[vdW-DF-cx] Bi₄SeS₂ [R3̄m], S_Se⁰, pure-element reservoirs, 28-atom supercell (remark: doubtful: it includes the strain energy of another functional's geometry): E_f = -0.12 eV
[HSE06] Ba₂LaNbO₆ [C2/m], Ag_Nb, on 1 of 4 sublattice sites (remark: doubtful): theoretical widest DOS gap near the Fermi level EF = 1.931 eV
[SOGGA] (100) Ba₅Mg surface [C2/m], 20.5-Å-thick slab (remark: doubtful: it includes the strain energy of another functional's geometry): specific surface energy = 0.36 J/m²
[PBEsol] thallium cadmium chloride [Imma], Se_Cl (site 2 of 2), on 1 of 18 sublattice sites: net spin magnetic moment per cell = 1 μB, largest on-site spin moment = 0.435 μB
[HSE06] AuAg₁₄Bi [Amm2], V_Ag⁰ (site 5 of 7), cell size N_atoms = 32: electronic density of states near the Fermi level (within about 0.4 eV) = 0.264 states/eV per atom
[PBEsol] (100) Hg₂Zn₃S₅ surface [Imm2], 7.8-Å-thick slab: specific surface energy = 0.36 J/m²
[optB88-vdW] Cu₂GaAlS₄ [I4̄2m], Zn_Cu, 10% Zn-doped: theoretical widest DOS gap near the Fermi level EF = 0.744 eV, theoretical E_LUMO − E_HOMO = 0.000 eV
[EAM (force field)] Ta₂Mo₅ [R3̄m]: elastic stiffness c44 = 103.8 GPa, Poisson's ratio νH in the Hill approximation = 0.311, longitudinal sound velocity vl (polycrystalline) = 5.566 km s⁻¹, polycrystalline transverse sound velocity = 2.913 km s⁻¹, elastic Debye temperature θD = 383.3 K
[PBEsol] Sc4Zn3Al [R-3m], (11-20) surface, 7.0 Å film: theoretical VBM–CBM gap = 0.00 eV
[TM] MgCd₃Zn₂O₆ [Cm], Cd_Zn⁰ (site 1 of 2), pure-element reservoirs, 24-atom supercell (remark: doubtful: it includes the strain energy of another functional's geometry): E_f = 1.17 eV
[PBEsol+DMFT] TiWCo₃Al₃ [P4̄m2]: largest screened d-shell local moment in the paramagnetic phase = 0.403 μB, largest instantaneous d-shell moment m_inst = 1.653 μB
[HSE06] zircon-type lanthanum vanadate, Li_V, on 1 of 6 sublattice sites (remark: doubtful): theoretical widest DOS gap near the Fermi level EF = 2.338 eV; vs experiment: LaVO4 (P21/c): optical gap = 3.4 eV (roughly, from a Tauc plot that assumes an indirect gap, at room temperature, by diffuse reflectance, on a polycrystal)
[r2SCAN] Ba5Al5P [P-6m2]: lattice constant a = 5.948 Å, c = 11.01 Å
[HSEsol] Ru₂AlSi [P4/mmm]: electronic density of states near the Fermi level (within about 0.4 eV) = 0.293 states/eV per atom
[HISS] Nb3Ag2 [I4/mmm], (110) surface, 4.7 Å film (remark: doubtful: it includes the strain energy of another functional's geometry): specific surface energy = 1.74 J/m²
[r2SCAN] Pt₂Au₂Cu₃ [P1̄], Pt_Cu⁰ (next to 4 Au, 6 Cu and 2 Pt), cell size N_atoms = 28: electronic density of states near the Fermi level (within about 0.4 eV) = 0.448 states/eV per atom
[LDA] (101̄1) Co₂PdNi₂ surface [R3̄m], 8.8-Å-thick slab: magnetization M = 1.00 μB/atom
[vdW-DF3-opt1] Ti₅Mo₂C₇ [R3̄m], Si_C (site 4 of 4), 14.3% Si-doped: electronic density of states near the Fermi level (within about 0.4 eV) = 0.427 states/eV per atom
[r2SCAN+rVV10] Sc₂NiCu₆ [C2/m]: average volume per atom = 13.2 Å³/atom
[PBEsol] Y₃Sb [P1], Hᵢ⁰, cell size N_atoms = 32: max. displacement of host atoms = 0.099 Å
[r2SCAN] Sr2NiGe2 [C2/m], neutral Sr vacancy (8-fold site), 30-atom cell: electronic density of states near the Fermi level (within about 0.4 eV) = 0.609 states/eV per atom
[MACE-MPA-0 (machine-learned potential)] Mg₃La₂YZn₆In₃ [F222]: K0 = 60 GPa
[GAM] (010) Mg₄CuIn surface [C2/c], 12.4-Å-thick slab: electronic density of states near the Fermi level (within about 0.2 eV) = 0.416 states/eV per atom
[HSE12] molybdenum diphosphide [Cmc2₁], Ta_Mo, on 1 of 12 sublattice sites: electronic density of states near the Fermi level (within about 0.4 eV) = 0.117 states/eV per atom